DFT results

According to PBEsol, Ca2NiSi3 (#59) has a volume of 19 Å³/atom. According to r2SCAN, Ca2CrTc2O12 (#15) has a volume of 14 Å³/atom. According to r2SCAN+rVV10, Pb2TiS4 (#55) has a volume of 24 Å³/atom. According to r2SCAN+rVV10, Cd3SnSF6 (#7) has a volume of 15 Å³/atom. At the r2SCAN level, Mg12AlB17O39 (#82) shows a volume of 9 Å³/atom. Experimentally, PdS2 (Pbca) has a volume of 18.99 Å³/atom (diffraction). At the r2SCAN+rVV10 level, PdS2 (#2) shows a volume of 20 Å³/atom. According to r2SCAN, LiRh2O4 (#14) has a volume of 10 Å³/atom. At the r2SCAN+rVV10 level, AcSc11Te12 (#162) (spin-unpolarized) shows a volume of 27 Å³/atom. According to r2SCAN+rVV10, Li2SiTeO6 (#146) has a volume of 10 Å³/atom. At the PBEsol level, hexagonal KLaF4 (#174) shows a volume of 15 Å³/atom. According to HSE06, LuPaO4 (#123) has a volume of 12 Å³/atom. At the r2SCAN+rVV10 level, Li8Cd4InSn2SbTe16 (P-4) shows a volume of 33 Å³/atom.